With GGA-PBEsol, we obtain for a (10-10) slab of Sn<sub>2</sub>CdAu (~12 Å thick, indexed on the ordered crystal's axes, outermost Sn replaced by Ge) an average distance from each atom to its closest neighbor of 2.741 Å, a thickness between the outermost atoms of 9.477 Å and a distance from a substituted site to the nearest host atom in the film of 2.613 Å.
With MACE-MPA-0+D3(BJ) (machine-learned potential), we obtain for the V<sub>N</sub><sup>0</sup> defect (site 5 of 6) in Al<sub>2</sub>GaN<sub>3</sub> in Cm, no. 8 (36-atom cell, μ<sub>i</sub> = μ<sub>i</sub>(pure element)) an energy of formation of 3.84 eV.
Calculations on a neutral W-on-Nb antisite in NbWS3Te in P3m1 (24-atom cell, from the pure elements) with PBE+D3(BJ) yield an energy of formation of 0.84 eV.
Calculations on Zn4SiGe3N8 in P1 with LDA yield a directionally averaged hole effective mass (harmonic mean) of 0.658 m_0 and an enthalpy of mixing ΔH<sub>mix</sub> from the Pna21 end members ZnGeN<sub>2</sub> and ZnSiN<sub>2</sub> of 3.455 meV/atom.
With HSE06@PBE, we obtain for α-quartz SiO<sub>2</sub> a calculated band gap of 7.69 eV. Experimentally, it has a band gap of 9.0 eV (quartz, approximate).
With GGA-PBEsol, we obtain for Cd<sub>5</sub>S<sub>2</sub>Se<sub>2</sub>Te in Imm2, no. 44 (remark: doubtful: the gap is so narrow that the bands may be inverted) an effective mass of electrons of 0.06 m_0.
With PET-MAD-S 1.6 (machine-learned potential), we obtain for L10 PtPd (101) in P4/mmm, no. 123 (11.4 Å slab) a surface formation energy of 1.64 J/m^2.
Calculations on Re<sub>4</sub>S<sub>3</sub>Se<sub>2</sub>Te<sub>3</sub> in Cm, no. 8 with HSEsol yield a calculated band gap of 0.00 eV.
Calculations on the (11-20) surface of Sn2SSe in R-3m (6.2 Å film) with GGA-PBEsol yield a surface formation energy of 0.55 J/m^2.
Calculations on KBiS2 in R-3m with r²SCAN yield a mean atomic volume of 27.3 Å3/atom. As measured, it has a volume of 27.18 Å³/atom (293 K, diffraction).
Calculations on an atomically thin sheet of PtSnNbSe<sub>2</sub>S<sub>4</sub> with optB88-vdW yield an E<sub>f</sub> of -0.50 eV/atom.
With GGA-PBEsol, we obtain for Ag<sub>10</sub>P<sub>2</sub>S<sub>8</sub>ICl<sub>3</sub> in Cm, no. 8 an effective mass of electrons of 0.21 m_0.